crystal; symmetry; case; theory; remark; result; expt.
Tl3TaSe4; I-43m; -; a fit to the RPA's screening (on r2SCAN's bands); -; screening wave vector 1.16 Å⁻¹; -
BaPb7Zr4Ti4O24; Fmm2; (001) surface; r²SCAN; may be polar; specific surface energy 0.92 J m⁻²; -
Sr3Mg2In9; Immm; (013) surface; r²SCAN; -; electron work function 2.97 eV; -
Sb3AsTe6; P21/m; (10-2) surface; r²SCAN; -; non-dissociative CH4 adsorption energy with the r2SCAN functional -0.06 eV; -
Sm2Mo2C3; C2/m; (001) surface; RPBE; -; RPBE Ead(CO) -1.67 eV; -
HfZr4N; C2/c; -; r²SCAN; -; bulk modulus 121 GPa; -
AgIn3As2S2; P-4m2; (001) surface; r2SCAN+rVV10; -; "electron affinity χ from a semilocal functional 5.13 eV; ionisation potential from a semi-local functional 5.42 eV"; -
Zn2GeON2; P63mc; -; r²SCAN; -; computed E_gap 1.89 eV; -
KSbS2; C2/c; V(S)[0] center, S-rich; r²SCAN; -; formation enthalpy 1.75 eV; -
Ga; Cmce; no spin; r2SCAN+rVV10; -; formation enthalpy 0.00 eV atom⁻¹; -
RePt2; Immm; V(Pt)[0] center; r2SCAN with the RPA's correction; -; Pt vacancy formation energy with RPA correction 2.09 eV; -
La2Sb; I4/mmm; -; r²SCAN; -; cell volume per atom 33.0 Å³ per atom; volume = 32.32 Å³/atom (diffraction)